At the DFT-PBEsol level, Al₄PN₃ in #215 shows an average volume per atom of 12.6 Å³/atom.

According to PET-OMat-S (machine-learned potential), Ti2GaC MAX phase in P63/mmc has an average volume per atom of 13.8 Å³/atom.

At the DFT (r2SCAN) level, Ti₂NbCN₂ in #107 shows an average volume per atom of 10.2 Å³/atom.

According to DFT-PBEsol, ordered Sc₀.₂₅Ga₀.₂₅Al₀.₅N in #99 has an average volume per atom of 9.4 Å³/atom.

According to DFT-PBEsol, calcite-type GaBO₃ has an average volume per atom of 8.6 Å³/atom. Experiment gives it a volume of 8.53 Å³/atom (100 K, diffraction).

At the DFT (r2SCAN) level, ZrTiN2 in P-6m2 shows an average volume per atom of 10.8 Å³/atom.

According to DFT-PBE, fluorite-type LuH₂ (at 2 gigapascals) has an average volume per atom of 10.3 Å³/atom. When LuH2 (Fm-3m) at ambient pressure is measured, the volume is 10.62 Å³/atom (diffraction).

According to DFT-PBEsol, TaRhCo₂ in #123 has an average volume per atom of 12.5 Å³/atom.

According to DFT (r2SCAN), MoP in #187 (at 8 gigapascals) has an average volume per atom of 13.9 Å³/atom. Experimentally, MoP (P-6m2) at ambient pressure has a volume of 14.35 Å³/atom (diffraction).

According to DFT-PBE, BN in #216 ([001] axis strained uniaxially by +3.6%) has an average volume per atom of 6.1 Å³/atom. In experiments on unstrained BN (F-43m), the volume is 5.91 Å³/atom (diffraction).

According to PET-OMAD-S (machine-learned potential), ZrTaC₂ in #123 has an average volume per atom of 11.7 Å³/atom.

According to AM05, CaCN2 in R-3m has an average volume per atom of 14.5 Å³/atom. In the lab, CaCN2 (R-3m) shows a volume of 14.54 Å³/atom (diffraction).

At the vdW-DF2 level, famatinite Cu₃SbS₄ in #121 shows an average volume per atom of 22.7 Å³/atom. As measured, Cu3SbS4 (I-42m) has a volume of 19.49 Å³/atom (diffraction).

According to PW91, ZrRu₃ in #221 has an average volume per atom of 15.6 Å³/atom.

At the DFT-PBEsol level, 2H-Si shows an average volume per atom of 20.0 Å³/atom. Experimentally, Si (Fd-3m) has a volume of 20.02 Å³/atom (298 K, diffraction).

According to PW91, PtCu3 in Pm-3m (at 12 GPa) has an average volume per atom of 12.2 Å³/atom.

According to DFT-PBEsol, zincite (ZnO) (ε_biax = +1.2% in the (0001) plane) has an average volume per atom of 11.9 Å³/atom. In the lab, unstrained ZnO (P63mc) shows a volume of 11.90 Å³/atom (293 K, diffraction).

At the PET-OMat-S+D3(BJ) (machine-learned potential) level, 2H-AgInO2 in P63/mmc shows an average volume per atom of 15.0 Å³/atom. In the lab, AgInO2 (R-3m) shows a volume of 14.63 Å³/atom (diffraction).

At the DFT-PBEsol level, Ba₂MgWS₆ in #225 shows an average volume per atom of 22.5 Å³/atom.

At the PW91 level, galena (PbS) in #225 (ε_biax = +3% in the (111) plane) shows an average volume per atom of 27.7 Å³/atom. In experiments on unstrained PbS (Fm-3m), the volume is 25.86 Å³/atom (120 K, diffraction).

According to DFT-PBE, rocksalt HfC in #225 has an average volume per atom of 12.5 Å³/atom.

At the r2SCAN+SOC level, zincblende InP in #216 shows an average volume per atom of 25.7 Å³/atom. Measurements on it find a volume of 25.27 Å³/atom (diffraction).

According to DFT (r2SCAN), half-Heusler TiNiSn in #216 (at 7.5 gigapascals) has an average volume per atom of 16.4 Å³/atom. As measured, TiNiSn (F-43m) at ambient pressure has a volume of 17.44 Å³/atom (diffraction).

According to PET-MAD-S 1.6 (machine-learned potential), zinc-blende CdS in F-43m has an average volume per atom of 25.4 Å³/atom. Experimentally, CdS (F-43m) has a volume of 24.81 Å³/atom (diffraction).

At the PBE+D3(BJ) level, zinc-blende BP in F-43m (-0.75% uniaxial strain along [111]) shows an average volume per atom of 11.4 Å³/atom. Experiment gives unstrained BP (F-43m) a volume of 11.77 Å³/atom (diffraction).

According to CHGNet 0.3.0 (machine-learned potential), B3 AlAs (ε_biax = -0.75% in the (110) plane) has an average volume per atom of 23.4 Å³/atom. As measured, unstrained AlAs (F-43m) has a volume of 22.67 Å³/atom (diffraction).

At the DFT (r2SCAN) level, WSi in #221 shows an average volume per atom of 14.0 Å³/atom.

According to DFT-PBE, LiHF₂ in #140 has an average volume per atom of 8.1 Å³/atom.

At the DFT-PBEsol level, LaNi₂Si₂ in #139 shows an average volume per atom of 15.9 Å³/atom.

According to DFT-PBEsol, NaAlSi in #129 (at 6 gigapascals) has an average volume per atom of 18.3 Å³/atom. Experiment gives NaAlSi (P4/nmm) at ambient pressure a volume of 21.03 Å³/atom (diffraction).

At the revPBE level, HfTaC2 in P4/mmm shows an average volume per atom of 11.9 Å³/atom.

According to DFT (LDA), alpha-Ti in P63/mmc (at 15 GPa) has an average volume per atom of 14.7 Å³/atom. As measured, Ti (P63/mmc) at ambient pressure has a volume of 17.66 Å³/atom (diffraction).